Task: estimate the DFT (PBEsol) result for NaNbS2 in P63/mmc (-1.5% biaxial strain in the (10-10) plane).
Answer: volume 17.2 Å³/atom
When unstrained NaNbS2 (P63/mmc) is measured, the volume is 17.81 Å³/atom (diffraction).

Q: What does DFT (LDA) give for Al1 In1 N1 Sb1 in No. 160 ((0001) biaxial strain, ε = -1%)?
A: The volume is 20.6 Å³/atom.

Task: estimate the DFT (PBE) result for Ga1 Mg6 Sb1 in No. 187.
Answer: volume 21.8 Å³/atom

Q: What does WC give for Nb3 P4 Ta1 in No. 5 (+1.5% uniaxial deformation along [100])?
A: The volume is 15.8 Å³/atom.

Task: estimate the SevenNet-l3i5 (machine-learned potential) result for Ge1 N8 Si3 Sn2 in No. 6 ((001) biaxial strain, ε = +1.2%).
Answer: volume 13.1 Å³/atom

Task: estimate the DFT (PBEsol) result for In1 Y1 Zn1 in No. 74.
Answer: volume 21.3 Å³/atom

Task: estimate the PBEsol+D3 result for Mg1 O4 Zn3 in No. 156 ((0001) biaxial strain, ε = +1%).
Answer: volume 11.8 Å³/atom

Q: What does PET-OMat-S (machine-learned potential) give for elpasolite Cs₂NaSbCl₆?
A: The volume is 32.9 Å³/atom.

Q: What does rigid-ion Morse (force field) give for karrooite (MgTi2O5) in Cmcm (+2% biaxial strain in the (001) plane)?
A: The volume is 12.0 Å³/atom.
Experiment gives unstrained MgTi2O5 (Cmcm) a volume of 11.37 Å³/atom (diffraction).

Q: What does PET-MAD-S 1.6 (machine-learned potential) give for sodium bismuth sulfide (NaBiS₂) in No. 141?
A: The volume is 23.4 Å³/atom.

Q: What does DFT (PBE) give for Co2SnSi in Imm2?
A: The volume is 14.9 Å³/atom.

Q: What does PET-OMAD-S (machine-learned potential) give for Cu1 Ga2 In1 O4 in No. 187?
A: The volume is 11.8 Å³/atom.

Task: estimate the rev-vdW-DF2 result for orthorhombic germanium monosulfide in No. 62 ((100) biaxial strain, ε = +3%).
Answer: volume 21.9 Å³/atom
Measurements on unstrained GeS (Pnma) find a volume of 20.48 Å³/atom (diffraction).

Q: What does GFN1-xTB (tight binding) give for Al1 B5 P6 in No. 8 (-1.6% uniaxial deformation along [100])?
A: The volume is 13.3 Å³/atom.

Q: What does GFN1-xTB (tight binding) give for Al1 Ga6 In1 N8 in No. 111 ((001) biaxial strain, ε = -0.5%)?
A: The volume is 13.2 Å³/atom.

Task: estimate the DFT (LDA) result for Mo2 N3 W1 in No. 164.
Answer: volume 9.7 Å³/atom

Task: estimate the DFT (PBEsol) result for Pd4SiGe3 in P21/m (at 6 GPa).
Answer: volume 14.9 Å³/atom

Task: estimate the DFT (PBE) result for Co3 Ge1 Ni1 Si1 in No. 6 ((010) biaxial strain, ε = +3%).
Answer: volume 11.6 Å³/atom

Task: estimate the DFT (PBEsol) result for Ge2 Nb1 Si2 Ti3 in No. 47.
Answer: volume 15.2 Å³/atom

Task: estimate the DFT (PBE) result for BaAg2S2 in P-3m1.
Answer: volume 24.6 Å³/atom
As measured, it has a volume of 23.97 Å³/atom (diffraction).

Q: What does SevenNet-0 (machine-learned potential) give for SiGa in P63mc (remark: doubtful: it relaxed to a cell whose proportions differ from the given one's by over 8%)?
A: The volume is 22.5 Å³/atom.

Q: What does PET-MAD-S 1.6 (machine-learned potential) give for β-Si3N4 in P63/m?
A: The volume is 10.4 Å³/atom.
Experiment gives it a volume of 10.40 Å³/atom (295 K, diffraction).

Task: estimate the DFT (PBE) result for O6 Sc1 Ti2 Y1 in No. 156.
Answer: volume 11.4 Å³/atom

Task: estimate the PW91 result for Ge1 O5 W1 in No. 107.
Answer: volume 16.8 Å³/atom

Q: What does MACE-MPA-0 (machine-learned potential) give for β-Li3PO4 in Pmn21 (+2.4% uniaxial strain along [001])?
A: The volume is 10.3 Å³/atom.
When unstrained Li3PO4 (Pmn21) is measured, the volume is 9.72 Å³/atom (diffraction).

Task: estimate the PET-OMat-S+D3(BJ) (machine-learned potential) result for Ta3VO10 in Pm.
Answer: volume 13.6 Å³/atom

Task: estimate the PET-OMAD-S+D3(BJ) (machine-learned potential) result for Mo3 S8 W1 in No. 25.
Answer: volume 16.3 Å³/atom

Task: estimate the DFT (PBEsol) result for aluminum tantalate (AlTaO₄) in No. 65.
Answer: volume 10.4 Å³/atom
Measurements on AlTaO4 (C2/m) find a volume of 11.73 Å³/atom (diffraction).

Task: estimate the DFT (PBEsol) result for Ge2 S1 Te1 in No. 166.
Answer: volume 22.2 Å³/atom

Task: estimate the PET-OMat-S (machine-learned potential) result for cesium dihydrogen phosphate (CsH₂PO₄) in No. 4.
Answer: volume 15.6 Å³/atom
Experiment gives it a volume of 14.64 Å³/atom (diffraction).

Q: What does PBE+D3(BJ) give for Cd1 O2 Zn1 in No. 160 ((0001) biaxial strain, ε = +1%)?
A: The volume is 14.3 Å³/atom.

Task: estimate the MACE-MPA-0 (machine-learned potential) result for Hf1 O7 Sr3 Ti1 in No. 107 (-1.5% uniaxial deformation along [001]).
Answer: volume 14.1 Å³/atom